Simulation summary

PET-OMAD-S (machine-learned potential) gives ReB2 in R-3m an atomic volume of 8.8 Å^3/atom. When ReB2 (P63/mmc) is measured, the volume is 9.08 Å³/atom (diffraction).
SevenNet-l3i5 (machine-learned potential) gives rhombohedral antimony in R$\bar{3}$m ((11$\bar{2}$0)-plane biaxial strain: +0.5%) a lowest Γ-point phonon frequency excluding acoustic modes (imaginary reported as negative) of 94.72 cm^-1.
DFT-PBEsol predicts that In$_3$Sc$_2$Te$_6$Y in C2/m (remark: without LO-TO splitting) has a highest Γ-point phonon frequency of 224 cm^-1.
DFT-PBEsol predicts that PtSSe$_3$Ti in P3m1 (remark: doubtful: it includes the strain energy of another functional's geometry) has a formation enthalpy of -0.76 eV per atom.
DFT-r2SCAN predicts that S$_2$SeSnZn$_2$ in P3m1 has a CBM effective mass of 0.21 m_e.
DFT-PBEsol predicts that Mg$_4$RbSr in F$\bar{4}$3m has a formation enthalpy of 0.07 eV per atom.
DFT (LDA) predicts that Al$_2$In$_2$Sb$_5$Tl in Imm2 has a bulk elastic modulus of 48 GPa.
HSE12s predicts that PrHI2 in P63/mmc has a magnetization M of 0.50 μ_B/atom.
PBEsol+SOC gives LaRu2 in Fd-3m (on the lattice of LaCo2) a calculated band gap E$_g$ of 0.00 eV. As measured, unstrained LaRu2 (Fd-3m) has a band gap of 0 eV (a metal, no gap).
rev-vdW-DF2 predicts that MoS$_2$Te$_2$Zr in P3m1 has a DOS near E$_F$ (about ±0.2 eV) of 0.416 states/eV per atom.
r²SCAN+rVV10 predicts that F$_3$OW in Cmcm ((100)-plane biaxial strain: +0.8%) has an atomic volume of 12.5 Å^3/atom.
DFT-HSE06 predicts that As$_5$In$_6$P in C222 has a calculated minimum direct energy gap of 0.523 eV.
DFT-HSE06 predicts that C$_2$N$_4$NbTi$_5$ in Amm2 (remark: doubtful: it includes the strain energy of another functional's geometry) has a formation enthalpy of -0.99 eV per atom.
DFT (LDA) gives TiO2(B) in C2/m an atomic volume of 11.5 Å^3/atom. As measured, TiO2 (P42/mnm) has a volume of 10.41 Å³/atom (diffraction).
TASK gives Ge$_2$O$_6$ScTa in Amm2 (remark: doubtful) a CBM effective mass of 1.03 m_e.
DFT-PBEsol predicts that In$_2$SSc$_2$ in R$\bar{3}$m (uniaxial strain ∥ [11$\bar{2}$0]: -1.5%) has an atomic volume of 21.7 Å^3/atom.
r²SCAN+rVV10 predicts that Ge6SSeTe4 in P3m1, no. 156 has a directionally averaged hole effective mass (harmonic mean) of 0.447 m_e.
DFT-r2SCAN predicts that Ag2Ni3Sn2 in R-3m has a calculated density of 9.495 g/cm^3, a mean nearest-neighbour distance of 2.606 Å, a lattice parameter a of 4.310 Å, a lattice parameter c of 20.52 Å and an average nearest-neighbor distance at the 11-coordinate Ag site of 2.849 Å.
r²SCAN+D4 predicts that ordered Cd$_{0.6}$Hg$_{0.4}$S$_{0.8}$Te$_{0.2}$ in Imm2 has a CBM effective mass of 0.06 m_e.
DFT-PBEsol predicts that EuHO in R$\bar{3}$m has a max. atomic spin moment m$_s$ of 6.088 μB.
PET-OMat-S (machine-learned potential) predicts that Ge$_2$MgRh$_2$Sr in P$\bar{3}$m1 has an atomic volume of 19.8 Å^3/atom.
EV93 predicts that ClFNa in I4/mmm has a mean electronic dielectric constant ε$_∞$ of 2.462, a directionally averaged long-wavelength refractive index of 1.569 and a signed birefringence (n$_ε$ − n$_ω$) of 0.397.
MS-B86bl gives AlCGaNY$_6$ in F$\bar{4}$3m a DOS near E$_F$ (about ±0.4 eV) of 0.299 states/eV per atom and an enthalpy of mixing ΔH$_{mix}$ from the Fm$\bar{3}$m end members Y$_6$AlGaN$_2$ and Y$_6$AlGaC$_2$ of -11.43 meV/atom.
r²SCAN+rVV10 predicts that Al$_3$GaSb$_2$SnTe in Cm (remark: doubtful: it includes the strain energy of another functional's geometry) has an enthalpy of mixing ΔH$_{mix}$ from the I$\bar{4}$2m end members Ga$_4$SnSb$_2$Te and Al$_4$SnSb$_2$Te of 0.846 meV/atom.